TaGeSi (space group P4/mmm, no. 123) / GGA-PBEsol / resistivity at 300 K 10.8 μΩ cm [measured: TaGeSi (P6222): resistivity 60 μΩ cm (298 K)]
Sn3CGe2 (space group I-4m2, no. 119) / GGA-PBEsol / formation energy 0.46 eV per atom
IBrCl2 (space group P-1, no. 2), pressure: 4 GPa / r2SCAN+D3(BJ) / lowest optical phonon at the zone centre (negative if imaginary) 57.26 cm⁻¹
HfPdGa (space group P-6m2) / r²SCAN / density of states within about 0.2 eV of the Fermi level 0.666 states/eV per atom / Drude plasma energy (mean over directions) 5.512 eV / Drude plasma energy (in the basal plane) 4.100 eV / Drude plasma energy (along c) 7.584 eV / resistivity times mean free path, ρλ (mean over directions) 9.494 10⁻¹⁶ Ω m² / resistivity times mean free path, ρλ (in the basal plane) 15.96 10⁻¹⁶ Ω m²
ZrTiMo (space group P3m1, no. 156) / PET-OMAD-S (machine-learned potential) / shear modulus (Hill average) 29.67 GPa / Young's modulus (Hill average) 82.63 GPa / elastic constant C11 169.0 GPa / elastic constant C12 138.0 GPa / elastic constant C13 99.55 GPa / elastic constant C33 152.5 GPa
ilmenite-type MgGeO3 (space group R-3) / rigid-ion Morse (force field) / volume 9.9 Å³ per atom [measured: volume 9.67 Å³/atom (diffraction)]
ZrInZn2 (space group I-4m2) / HSE06 / elastic constant C13 66.88 GPa / elastic constant C33 109.2 GPa / elastic constant C44 18.61 GPa / Poisson's ratio (Hill average) 0.348 / longitudinal speed of sound in a polycrystal 4.136 km/s / transverse speed of sound in a polycrystal 1.996 km/s
H4SnNBr3 (space group R3) / HSE06 (remark: without LO-TO splitting) / highest zone-center phonon frequency 3457 cm⁻¹
Ga4P2AsSb (space group P-42m, no. 111) / r²SCAN / mean electron effective mass 0.09 electron masses
HfTi2S5Se (space group P3m1) / rev-vdW-DF2 / volume 20.5 Å³ per atom
SrTiIrGa (space group F-43m, no. 216) / r²SCAN / hole mass (harmonic mean over directions) 0.484 m_e / shear modulus (Hill average) 8.40 GPa / Young's modulus (Hill average) 24.60 GPa / elastic constant C11 165.0 GPa / elastic constant C12 90.74 GPa
Ta6C5 (space group C2/m, no. 12) / r²SCAN / resistivity at 300 K 34.6 μΩ cm
CaMgGa3 (space group I-4m2, no. 119) / r²SCAN / density of states within about 0.2 eV of the Fermi level 0.217 states/eV per atom
ScMnNiPt (space group F-43m) / r²SCAN / density 9.578 g/cm³ / mean distance to the nearest neighbour 2.710 Å / lattice constant a 6.260 Å / mean distance from the Ni site to its 8 nearest neighbours 2.710 Å
GeSi6C (space group P-42m, no. 111) / GGA-PBEsol / density of states within about 0.2 eV of the Fermi level 0.064 states/eV per atom
Cs3K2AuSb2 (space group R-3m, no. 166), biaxial ε∥ = +1.2%, (0001) plane / r²SCAN / volume 42.3 Å³ per atom
hcp Ir (space group P6_3/mmc, no. 194), (11-20) in-plane biaxial strain of +3.6%, no out-of-plane cell relaxation / HSE06 / density of states within about 0.2 eV of the Fermi level 1.047 states/eV per atom / mean Fermi velocity 6.139 10⁵ m/s / energy relative to the unstrained cell 95.41 meV/atom / mean in-plane stress, positive in tension 27.44 GPa
AuCuInGaSe4 (space group I-4, no. 82) / r²SCAN / volume 24.5 Å³ per atom
Ta4Ge3P (space group C2, no. 5) / OFR2 / calculated band gap 0.00 eV
B4PBiSb2 (space group R3m, no. 160) / HSE06 / formation energy 0.37 eV per atom
normal spinel MgAl2O4, biaxial ε∥ = -0.8%, (111) plane / GGA-PBEsol (remark: without LO-TO splitting) / highest zone-center phonon frequency 757 cm⁻¹ [measured: unstrained MgAl2O4 (cubic spinel, Fd-3m): highest zone-centre phonon 782 cm⁻¹ (single crystal, Raman spectroscopy)]
hexagonal K3Bi (space group P6_3/mmc, no. 194) / GGA-PBEsol (remark: without LO-TO splitting) / highest zone-center phonon frequency 124 cm⁻¹
MnCu2Ga (space group Fm-3m) / r²SCAN / volume 12.9 Å³ per atom
BaAg2SiSe3S (space group Cm, no. 8) / HSE06 / highest zone-centre vibration of the computed cell 505.3 cm⁻¹ / energy of mixing from BaAg2SiSe4 and BaAg2SiS4 in the I-42m structure 3.637 meV/atom
InGa2BSb3P (space group Cm, no. 8), lattice fixed to that of InGa2BAs3P / MGGAC / density of states within about 0.2 eV of the Fermi level 0.060 states/eV per atom
RbCdIrI4Cl2 (space group C2, no. 5) / PET-MAD-S 1.6 (machine-learned potential) / formation energy -0.99 eV per atom
ZnCd5Se2Te4 (space group P3m1, no. 156) / LC-ωPBE / calculated smallest direct gap 5.529 eV
RuNiAgAl2 (space group I4mm, no. 107), biaxial ε∥ = +2.25%, (001) plane / r²SCAN / lattice constant a 3.052 Å / lattice constant c 14.89 Å / density 7.699 g/cm³ / mean distance to the nearest neighbour 2.563 Å / shortest distance from Ru to its first shell of neighbours 2.537 Å / longest distance from Ru to its first shell of neighbours 3.052 Å
Tl3TaSe4 (space group I-43m, no. 217), lattice fixed to that of Tl3TaS4 / r²SCAN / lowest optical phonon at the zone centre (negative if imaginary) 27.97 cm⁻¹
K2HfCl2I4 (space group C2/m, no. 12), -1.2% axial strain in the [001] direction / GW (G0W0@r2SCAN) / calculated smallest direct gap 4.310 eV
Ga2Al3P5 (space group Cm, no. 8) / GGA-PBEsol / static dielectric constant 11.3
NiAu2Cu (space group Pmmm) / MACE-MPA-0 (machine-learned potential) / bulk modulus 143 GPa